Simulation summary

Within GGA-PBEsol, Ba<sub>3</sub>HfZr<sub>2</sub>O<sub>9</sub> (Cmmm) is found to have a calculated band gap of 3.21 eV.

Within r²SCAN, ordered W<sub>0.5</sub>Mo<sub>0.5</sub>N (P3m1) is found to have a formation energy of -0.17 eV/atom.

Within EAM (force field), Fe<sub>2</sub>CoNi (Pmmm) is found to have a volume of 11.4 Å³/atom.

γ′-NbCo<sub>3</sub> was studied in GGA-PBEsol, where its density of states within about 0.2 eV of the Fermi level equals 0.936 states/eV per atom and its mean Fermi velocity equals 2.703 10⁵ m/s.

Heusler MnFe<sub>2</sub>Si was studied in SevenNet-l3i5 (machine-learned potential), where its volume equals 10.9 Å³/atom. In experiments on it, the volume is 10.92 Å³/atom (diffraction).

Within GGA-PBEsol, CoNi<sub>3</sub>Ge<sub>2</sub>Si<sub>2</sub> (Pm) (+0.5% (001) biaxial strain) is found to have a density of states within about 0.2 eV of the Fermi level of 0.284 states/eV per atom, an energy relative to the unstrained cell of 0.551 meV/atom and a mean in-plane stress, positive in tension of 1.427 GPa.

Within GGA-PBEsol, Y2Mn2O7 (Fd-3m) (-2.25% uniaxial strain along [001], other dimensions held) is found to have a net magnetic moment of 0.55 μB/atom. When unstrained Y2Mn2O7 (Fd-3m) is measured, the saturation moment per atom is 0.4818 μB (powder, 5 K, magnetization versus field).

Within HSE03, CdZn3SeTe3 (P3m1) (at 3 GPa) is found to have a calculated band gap of 1.00 eV.

Ga<sub>2</sub>AlP<sub>3</sub> (C222) was studied in GGA-PBE, where its volume equals 20.9 Å³/atom.

Within GGA-PBEsol, hafnium tungsten niobium oxide (HfWNb2O8) (Pmmm) is found to have a formation energy of -2.60 eV/atom.

Within LDA, CeZnSbO (P4/nmm) is found to have a density of states within about 0.2 eV of the Fermi level of 1.560 states/eV per atom, a spin polarisation near the Fermi level of 93.10 % and a largest spin moment on one atom of 0.852 μB.

Within AM05, Zn2NCl (P3m1) is found to have a volume of 16.1 Å³/atom.

PtNiAl<sub>2</sub> (Pmn2<sub>1</sub>) was studied in GGA-PBE, where its density of states within about 0.2 eV of the Fermi level equals 0.354 states/eV per atom.

C15 ZrV<sub>2</sub> (Fd-3m) (-1.2% (001) biaxial strain) was studied in MACE-MPA-0 (machine-learned potential), where its energy relative to the unstrained cell equals 1.589 meV/atom and its mean in-plane stress, positive in tension equals -1.351 GPa.

Within r²SCAN, a sheet of MoSeTe (+2.4% biaxial strain in its plane) is found to have a mean distance to the nearest neighbour of 2.612 Å, a height between the outermost atoms of 3.560 Å, a shortest distance from Se to its first shell of neighbours of 2.546 Å and a longest distance from Se to its first shell of neighbours of 2.567 Å.

Within GGA-PBE, SiZrO<sub>4</sub> (I-4m2) (-3.6% (001) biaxial strain) is found to have a strain normal to the (001) plane of 3.572 %.

Within vdW-DF-cx, CaAl<sub>2</sub> (P6/mmm) (initial space group P-3m1) is found to have a volume of 22.2 Å³/atom. Experimentally, CaAl2 (Fd-3m) has a volume of 21.49 Å³/atom (diffraction).

Within r²SCAN, Pb<sub>2</sub>ZrTiO<sub>6</sub> (Pmm2) (+1% biaxial strain in (001), no Poisson relaxation) (remark: doubtful) is found to have a hole mass (harmonic mean over directions) of 0.585 m_e.

Mn<sub>3</sub>IrN (P-4m2) was studied in GGA-PBE, where its formation energy equals -0.33 eV/atom.

Within LDA (VWN), AuCdSb (F-43m) is found to have a calculated band gap of 0.00 eV.

PtNi3Si4 (P4/mmm) (on the lattice of PtNi3Ge4) was studied in GGA-PBEsol, where its mean distance to the nearest neighbour equals 2.559 Å and its mean distance from the Si site to its 14 nearest neighbours equals 2.762 Å.

Within MACE-MPA-0 (machine-learned potential), Cd<sub>2</sub>Zn<sub>3</sub>SeTe<sub>4</sub> (R3m) (uniaxial [1-100] strain of -1.6%) is found to have a volume of 31.0 Å³/atom.

AlN (Pa-3) was studied in MACE-MPA-0 (machine-learned potential), where its volume equals 10.1 Å³/atom. Measurements on AlN (P63mc) find a volume of 10.43 Å³/atom (diffraction).

Within r²SCAN+SOC, SbB7N8 (P-6m2) is found to have a density of states within about 0.4 eV of the Fermi level of 0.107 states/eV per atom.

Within GGA-PBEsol, Ge4SnSiN8 (R3m) is found to have a mean electron effective mass of 0.41 m_e.

Al<sub>2</sub>TaNbS<sub>8</sub> (C2) was studied in HSE06@PBE, where its calculated smallest direct gap equals 2.661 eV.

zinc blende NbN (F-43m) was studied in GGA-PBE, where its formation energy equals -0.74 eV/atom. As measured, NbN (phase not stated) has a formation enthalpy of -1.232 eV/atom (298 K).

Within GGA-PBE, Ga<sub>2</sub>AlN<sub>2</sub>As (P3m1) (uniaxial [11-20] strain of +3.6%) is found to have a density of states within about 0.2 eV of the Fermi level of 0.119 states/eV per atom, an energy relative to the unstrained cell of 7.039 meV/atom and a uniaxial stress, positive in tension of 4.670 GPa.

Within GGA-PBE, ordered SnS<sub>1.25</sub>Se<sub>0.75</sub> (Pm) is found to have a calculated smallest direct gap of 0.886 eV. As measured, SnS1.25Se0.75 (alloy, P-3m1) has an optical gap of 1.71 eV (300 K, piezoreflectance).

Al<sub>3</sub>P<sub>2</sub>Sb (P3m1) was studied in HSEsol, where its calculated smallest direct gap equals 1.444 eV.

Within GGA-PBEsol, Cs2CuSbF6 (P4/mmm) (remark: doubtful: the gap is so narrow that the bands may be crossed or inverted) is found to have a calculated smallest direct gap of 0.040 eV.

Within MACE-MPA-0 (machine-learned potential), AuAg<sub>8</sub>In<sub>2</sub>Sb (Amm2) (+1.6% (001) biaxial strain) is found to have a volume of 19.8 Å³/atom.